Calculated properties

HSE06@PBE gives NaLiTa2O6 (space group R32) (+4.5% uniaxial strain along [1-100]) a calculated band gap of 4.61 eV.
GFN1-xTB (tight binding) predicts that WMoS3Se (space group P3m1) (+1% biaxial strain in the (0001) plane) has a volume of 18.0 Å³/atom.
r2SCAN+D3(BJ) gives SnGe5Si2 (space group P3m1) (-0.5% uniaxial strain along [0001]) a volume of 23.2 Å³/atom.
WC gives CoPtAgAl (space group P4mm) a net moment of 0.30 μB/atom.
revPBE+D3(BJ) predicts that AlBNP (space group P-6m2) (-1% biaxial strain in the (0001) plane) has a calculated smallest direct gap of 0.493 eV.
PET-OMAD-S (machine-learned potential) gives Li2SrTa2S7 (space group I4/mmm) a lowest optical phonon at the zone centre (negative if imaginary) of -86.80 cm⁻¹.
PBE+D3(BJ) predicts that W2MoReS8 (space group P3m1) (+1.6% biaxial strain in the (11-20) plane) has a density of states within about 0.4 eV of the Fermi level of 0.256 states/eV per atom, an energy relative to the unstrained cell of 3.353 meV/atom and a mean in-plane stress, positive in tension of 2.014 GPa.
PBEsol gives PdNiGe2 (space group Pmn21) (-1.2% uniaxial strain along [010]) a volume of 14.5 Å³/atom.
PBEsol predicts that C15 SrPd2 (on the lattice of SrRh2) has a lowest optical phonon at the zone centre (negative if imaginary) of 84.80 cm⁻¹.
r2SCAN gives Ge3Si3N8 (space group Cc) an energy of formation of -0.68 eV/atom.
rigid-ion Morse (force field) gives SrBaTi2O6 (space group P4/mmm) (-1% biaxial strain in the (001) plane) an energy relative to the unstrained cell of 1.837 meV/atom and a mean in-plane stress, positive in tension of -2.416 GPa.
HSE06 predicts that Mg3As2 (space group P-3m1) (on the lattice of Mg3P2) has a calculated smallest direct gap of 2.224 eV. Measurements on unstrained Mg3As2 (cubic, Ia-3) find a band gap of 2.6 eV.
PET-OMAD-S+D3(BJ) (machine-learned potential) predicts that Li4AlGa3O8 (space group P1) (+2.4% biaxial strain in the (001) plane) has a volume of 10.6 Å³/atom.
MACE-MPA-0 (machine-learned potential) predicts that Sr2TiNbO6 (space group P4/mmm) (+1.5% biaxial strain in the (001) plane) has a volume of 13.3 Å³/atom.
PBEsol gives YSc2In2N5 (space group Imm2) a mean electron mass of 0.28 m_e.
PET-OMAD-S (machine-learned potential) predicts that Li6CuZn (space group P-6m2) has an energy of formation of -0.01 eV/atom.
optB88-vdW predicts that Li2Pt (space group P63/mmc) has a density of states within about 0.2 eV of the Fermi level of 0.142 states/eV per atom.
PBE predicts that KSn2Cl5 (space group I4/mcm) (at 4 GPa) (remark: without LO-TO splitting) has a top optical phonon of 234 cm-1.
vdW-DF2 gives 2H-copper(I) gallium oxide a shear modulus (Hill average) of 47.09 GPa, a Young's modulus (Hill average) of 124.7 GPa, an elastic constant C11 of 176.8 GPa, an elastic constant C12 of 64.65 GPa and an elastic constant C13 of 67.18 GPa.
r2SCAN gives scandium(III) nitride (ScN) (space group P63/mmc) a calculated band gap of 0.77 eV. As measured, ScN (Fm-3m) has a band gap of 0.9 eV.
GW (G₀W₀@PBE) predicts that zinc blende gallium mononitride has a calculated smallest direct gap of 2.337 eV. Experiment gives GaN (F-43m) a band gap of 3.23 eV (zincblende, direct, modulated photoreflectance).
r2SCAN predicts that B3AlIn2N6 (space group P31m) has a mean electron mass of 0.31 m_e.
PET-OMat-S (machine-learned potential) predicts that Ba2SnTiO6 (space group Amm2) has a volume of 14.2 Å³/atom.
PBEsol gives silicon(IV) oxide (SiO2) (space group Ima2) (+1% biaxial strain in the (001) plane) an energy relative to the unstrained cell of 0.895 meV/atom and a mean in-plane stress, positive in tension of 1.169 GPa.
MACE-MPA-0 (machine-learned potential) predicts that RuCoPtNi (space group Pmmm) has a lowest optical phonon at the zone centre (negative if imaginary) of 102.5 cm⁻¹.
SevenNet-l3i5 (machine-learned potential) gives AgYSTe (space group R3m) a lowest optical phonon at the zone centre (negative if imaginary) of 34.68 cm⁻¹.
rev-vdW-DF2 predicts that Ni2PAsSe6 (space group Cm) (-3.6% biaxial strain in the (001) plane, other dimensions held) has a density of states within about 0.2 eV of the Fermi level of 0.662 states/eV per atom, an energy relative to the unstrained cell of 28.46 meV/atom and a mean in-plane stress, positive in tension of -6.500 GPa.
r2SCAN gives aluminium (Al) a bulk modulus of 93 GPa. When Al (Fm-3m) is measured, the bulk modulus is 70 GPa (typical value).
PBEsol gives Co5Pd (space group R32) (-1% uniaxial strain along [1-100]) a lattice constant a of 4.339 Å, a lattice constant c of 12.18 Å, a density of 9.991 g/cm³, a mean distance to the nearest neighbour of 2.470 Å, a shortest distance from Co to its first shell of neighbours of 2.448 Å and a longest distance from Co to its first shell of neighbours of 2.550 Å.
PBEsol gives aluminium antimonide (AlSb) (+0.8% biaxial strain in the (001) plane) a density of 4.195 g/cm³, a mean distance to the nearest neighbour of 2.674 Å, a shortest distance from Al to its first shell of neighbours of 2.674 Å, a longest distance from Al to its first shell of neighbours of 2.674 Å and a strain normal to the (001) plane of -0.805 %. Experiment gives unstrained AlSb (F-43m) a density of 4.18 g/cm³ (solid at its melting point).
PBEsol+D3 predicts that CuSn3O4 (space group Pmm2) (at 4.5 GPa) has a density of states within about 0.2 eV of the Fermi level of 0.279 states/eV per atom and a largest spin moment on one atom of 0.005 μB.
PBE+rVV10L gives cubic perovskite barium metastannate a volume of 14.5 Å³/atom. When it is measured, the volume is 13.87 Å³/atom (diffraction).